DFT results

PET-OMAD-S (machine-learned potential) gives BaSe3 in P-421m (+2.25% biaxial strain in the (001) plane, other dimensions held) (remark: without LO-TO splitting) a highest phonon wavenumber at q = 0 (without LO–TO splitting) of 240 cm^-1.
PBEsol+D3(BJ) gives InAlO3 in P63/mmc (at 3 GPa) an average volume per atom of 10.8 Å^3/atom.
DFT (LDA) gives ordered Cd₀.₅Hg₀.₅I₂ in C2/m, No. 12 an E_form of -0.90 eV/atom.
DFT-r2SCAN predicts that ordered Hg₀.₅Zn₀.₅Se in P3m1, No. 156 (remark: doubtful: the gap is so narrow that the bands may be crossed or inverted) has a calculated direct gap Eg,dir of 0.037 eV.
PET-OMat-S (machine-learned potential) gives TaNbO₅ in Pm, No. 6 (biaxial ε∥ = +1%, (001) plane) a strain-induced change in total energy of 3.843 meV per atom and an average in-plane stress (tensile positive) of 4.263 GPa.
DFT-r2SCAN gives RhPd in P4/mmm, No. 123 a DOS near EF (about ±0.2 eV) of 1.653 states/eV per atom and a mean magnitude of the group velocity on the Fermi surface of 3.706 10⁵ m/s.
Experiment gives unstrained NbP (I41md) a highest zone-centre phonon of 391 cm⁻¹ (single crystal, Raman at room temperature). DFT-PBE gives NbP in I4₁md, No. 109 (biaxial ε∥ = +1.5%, (110) plane) (remark: without LO-TO splitting) a highest phonon wavenumber at q = 0 (without LO–TO splitting) of 370 cm^-1.
MACE-MPA-0 (machine-learned potential) gives ordered Mg₀.₂₅Hg₀.₅Zn₀.₂₅S in Pmm2, No. 25 an average volume per atom of 24.3 Å^3/atom.
PBE+rVV10L predicts that ordered Ga₀.₅Al₀.₅BP₂ in Pmm2, No. 25 has a calculated direct gap Eg,dir of 1.416 eV.
RPBE gives NbWTe₄ in Cm, No. 8 a DOS near EF (about ±0.2 eV) of 0.533 states/eV per atom.
When GaAs (zincblende, F-43m) is measured, the hole mass is 0.45 m_e. DFT-PBE predicts that wurtzite GaAs in P6₃mc, No. 186 has a mh* (harmonic average over directions) of 0.085 m0.
DFT-PBEsol gives Cu₂TlSe₂O₁₀ in C2/m, No. 12 (biaxial ε∥ = +1.5%, (001) plane) an a of 9.599 angstrom, a lattice constant b of 6.163 angstrom, a cell length c of 8.756 angstrom, a density of 4.770 g/cm^3, a mean nearest-neighbour (NN) spacing of 1.773 angstrom and a minimum first-shell coordination distance d_min of O of 1.623 angstrom.
DFT (LDA) predicts that CuInO₂ in R3m, No. 160 has an E_form of -1.11 eV/atom.
DFT (LDA) predicts that TaNbC in P3m1, No. 156 (biaxial ε∥ = +1.5%, (101̄0) plane) (remark: doubtful: the k-mesh, or the interpolation on it, may be too coarse) has a DOS near EF (about ±0.2 eV) of 0.289 states/eV per atom.
mBJ predicts that HfZrO4 in Pmmn (+2.25% shear strain between [100] and [001]) has a calculated energy band gap of 5.29 eV.
In experiments on TiO2 (P42/mnm), the shear modulus is 115 GPa (rutile, isotropic average), the Young's modulus is 282 GPa (rutile, polycrystal, 298 K) and the Poisson's ratio is 0.27 (rutile, ceramic, fully dense). GFN1-xTB (tight binding) gives rutile (TiO₂) a G_VRH of 87.77 GPa, a polycrystalline Young's modulus (Hill) of 219.2 GPa, a relative energy E_rel (reference: C2/c structure) of -76.46 meV per atom and a νH of 0.249.
rVV10 predicts that PtTiMo2Te8 in Pmm2 has a density of 7.457 g/cm^3, a mean nearest-neighbour (NN) spacing of 2.771 angstrom, an a of 3.669 angstrom, a lattice constant b of 13.64 angstrom, a cell length c of 6.477 angstrom and an avg. NN distance at the Pt site (6 neighbors) of 2.811 angstrom.
DFT-PBEsol predicts that TaW₃Si₈ in Pmmm, No. 47 (biaxial ε∥ = +3%, (001) plane) has an average volume per atom of 14.4 Å^3/atom.
DFT-PBE predicts that BaSrCaMgSi₂O₈ in P3m1, No. 156 (remark: doubtful) has a mh* (harmonic average over directions) of 2.843 m0.
PBE+D3(BJ) gives ordered Sn₀.₅Ge₀.₂₅Si₀.₂₅O₂ in Cmm2, No. 35 (-1.5% strain applied along the [001] axis) an average volume per atom of 10.5 Å^3/atom.
r²SCAN+D3(BJ) gives SrCaO2 in P-6m2 a mh* (harmonic average over directions) of 0.873 m0.
SevenNet-0 (machine-learned potential) gives CoBi₂SnO₆ in R3, No. 146 a frequency of the lowest Γ-point optical mode (negative values denote imaginary frequencies) of 74.50 cm^-1.
rigid-ion Morse (force field) predicts that ordered Ba₀.₅Sr₀.₅ZrO₃ in P4/mmm, No. 123 (biaxial ε∥ = -2%, (001) plane) has an average volume per atom of 14.1 Å^3/atom.
As measured, Pt (Fm-3m) at ambient pressure has a density of 21.44 g/cm³ (293 K, X-ray). As measured, Pt (fcc, Fm-3m) at ambient pressure has a = 3.92 Å. DFT-r2SCAN predicts that Pt (at 3 GPa) has an a of 3.929 angstrom, a density of 21.36 g/cm^3, a mean nearest-neighbour (NN) spacing of 2.778 angstrom, a minimum first-shell coordination distance d_min of Pt of 2.778 angstrom, a largest Pt–ligand distance in the first coordination shell of 2.778 angstrom and a dilatation ΔV/V of -1.059 %.